Computed values

Q: What does LDA give for Co1 Fe9 Pd2 (space group P4/mmm) (-0.75% biaxial strain in the (001) plane)?
A: The magnetic moment is 2.1 Bohr magnetons per atom.

Q: What does PBE+D3(BJ) give for Mo2 S1 Se7 W2 (space group Cm) (-0.75% biaxial strain in the (100) plane) (remark: doubtful)?
A: The electron effective mass m* is 0.47 mₑ.

Task: estimate the PBEsol result for zinc-blende GaAs (space group F4̄3m).
Answer: volume 23 Å^3/atom
Measurements on it find a volume of 22.59 Å³/atom (diffraction).

Task: estimate the rSCAN result for In1 S1 (space group C2/m) (on the lattice of InSe).
Answer: harmonic mean of the directional hole effective masses 0.447 mₑ

Task: estimate the MACE-MPA-0 (machine-learned potential) result for L12 Ni₃Fe (space group Pm3̄m) (at 7.5 GPa).
Answer: lowest optical phonon frequency at Γ (imaginary shown as negative) 210.1 1/cm

Task: estimate the r2SCAN0 result for B1 In1 N2 (space group Cm).
Answer: calculated direct gap E_g,dir 2.904 eV

Task: estimate the PBE result for RuCo2Ni2Si10 (space group R3m) (-1.5% uniaxial strain along [1-100]).
Answer: near-Fermi-level density of states (DOS, window half-width ≈ 0.4 eV) 0.266 states/eV per atom

Task: estimate the PBE result for clinopyroxene MgGeO₃ (space group C2/c) (at 6 GPa).
Answer: harmonic mean of the directional hole effective masses 2.004 mₑ